Simulation summary

According to GGA-PBEsol, a (1 0 0) slab of Ni2InSb in #31 (5.7 Å slab) has a workfunction of 4.60 eV.

According to revPBE, neutral Zn on the Mg site (site 1 of 2) in MgZn2O3 in #156 (36-atom host supercell) has a calculated largest gap near EF of 1.499 eV and a calculated energy of the lowest unoccupied state relative to the highest occupied state of 1.499 eV. Experiment gives MgZn2O3 (alloy, P63mc) a band gap of 3.99 eV (film, optical transmission).

According to GGA-PBEsol, a (1 0 0) slab of matlockite-type BaHCl (10.9 Å slab) has an ionization energy of 4.56 eV.

According to HSE06@PBE, the (100) surface of Ga2AlAsSb2 in Imm2 (4.3 Å film) has a calculated band gap of 1.42 eV.

According to SevenNet-l3i5 (machine-learned potential), Ce2ZrO6 in #164 has an E_f of -3.38 eV/atom.

At the rev-vdW-DF2 level, an atomically thin sheet of ordered In0.5Ga0.5Se shows an ionization energy of 6.12 eV.

According to LDA (VWN), an atomically thin sheet of HfS2 in #186 (4 layers thick) has a calculated direct gap Eg,dir of 1.714 eV.

According to revPBE, a (1 0 0) slab of TaIrSi2 in #31 (10.3 Å slab) has a DOS within ~0.2 eV of EF of 0.431 states/eV per atom.

According to GGA-PBE, a neutral Sn-site vacancy in NbSnS2 in #194 (32-atom host supercell) has a DOS within ~0.4 eV of EF of 0.421 states/eV per atom.

According to GGA-PBE, a (10-10) slab of Y2In in #194 (18.5 Å slab) has a DOS within ~0.2 eV of EF of 1.117 states/eV per atom.

At the PET-OMAD-S (machine-learned potential) level, C40 NbSi2 in P6422 shows an E_f of -0.66 eV/atom. In the lab, NbSi2 (P6422) shows a formation enthalpy of -138.1 kJ/mol (hexagonal, 298 K).

At the r²SCAN level, a (11-20) slab of ordered TiPtGe0.5Si0.5 in #160 (6.2 Å slab) shows an avg. NN distance rNN of 2.477 angstrom, a vertical distance between the film's topmost and bottommost nuclei of 4.423 angstrom and a shortest nearest-neighbor distance of 2.398 angstrom.

At the MACE-MPA-0 (machine-learned potential) level, ordered In0.625Ga0.375N in #81 shows a Hill-averaged shear modulus GH of 58.84 GPa, an E_VRH of 153.0 GPa, an elastic constant C11 of 177.6 GPa, an elastic constant C12 of 105.7 GPa, an elastic constant C13 of 104.2 GPa and an elastic constant C33 of 166.4 GPa.

According to LDA, ordered W0.75Mo0.25N in #31 has a DOS within ~0.4 eV of EF of 0.501 states/eV per atom.

At the PBE0@PBE level, a (11-20) slab of ordered Cd0.5Zn0.5Te in #160 (9.0 Å slab) shows an ionization energy of 6.14 eV.

According to optB88-vdW, SnPbGe2Se4 in P4/mmm has an E_f of -0.42 eV/atom.

At the PET-OMat-S (machine-learned potential) level, the (100) surface of LiFeP in P4/nmm (3.6 Å film) shows a surface formation energy of 1.39 J/m^2.

At the r²SCAN level, a neutral Sr-site vacancy in ordered SrZr0.5Ti0.5O3 in #87 (40-atom host supercell) shows an average displacement of first-nearest-neighbor atoms away from the defect site of 0.117 angstrom and a greatest distance moved by any host atom of 0.232 angstrom.

According to HSE06@PBE, a (11-20) slab of InGaAlAs3 in #156 (8.2 Å slab) has a calculated band gap of 1.71 eV.

According to GGA-PBEsol, a film with its surfaces parallel to the (10-10) planes of Al6C3SeS2 (~10 Å thick ({11-20} of the parent hexagonal lattice), outermost Al replaced by Ga) has an ionization energy of 5.03 eV.

According to rev-vdW-DF2, a sheet of WMoO6 in Amm2 (2 layers) has a cleaving energy of 0.30 J/m^2.

At the GGA-PBEsol level, a (1 0 0) slab of ordered Sc0.6In0.4N in #12 (9.3 Å slab) shows a calculated direct gap Eg,dir of 0.148 eV.

At the GGA-PBEsol level, an atomically thin sheet of Bi3SbTe6 shows a CBM depth below vacuum of 4.40 eV.

At the r²SCAN level, a (1 0 0) slab of TlGaSe2 in #140 (15.6 Å slab) shows a CBM depth below vacuum of 4.83 eV.

According to HSE, Sc3C2F in #164 has a calculated band gap of 1.15 eV.

At the GGA-PBE level, a Nb dopant on a Ti site (next to 6 N) in Ti2HfCN2 in #156 (25% Nb doping, +1% biaxial strain in the (0001) plane) shows a DOS within ~0.4 eV of EF of 0.354 states/eV per atom.

According to r²SCAN, the (110) surface of rock-salt PbSe in Fm-3m (8.8 Å film) has a CBM depth below vacuum of 3.39 eV. Measurements on PbSe (Fm-3m) find an electron affinity of 4.2 eV.

According to SevenNet-0 (machine-learned potential), LaSn2 in #65 has an E_f of -0.71 eV/atom.

At the GGA-PBEsol level, InGa2N3 in Cm shows an avg. distance from Ga to its 4 NNs of 1.976 angstrom.

At the GGA-PBEsol level, Cs2MnF6 in Fm-3m shows a cell volume per atom of 19.5 Å³ per atom.

According to r²SCAN+rVV10, a sheet of alpha-PbO in P4/nmm (2 layers) has a CBM depth below vacuum of 2.16 eV.

According to PBE0@PBE, LaYO3 in #11 has a calculated band gap of 6.56 eV.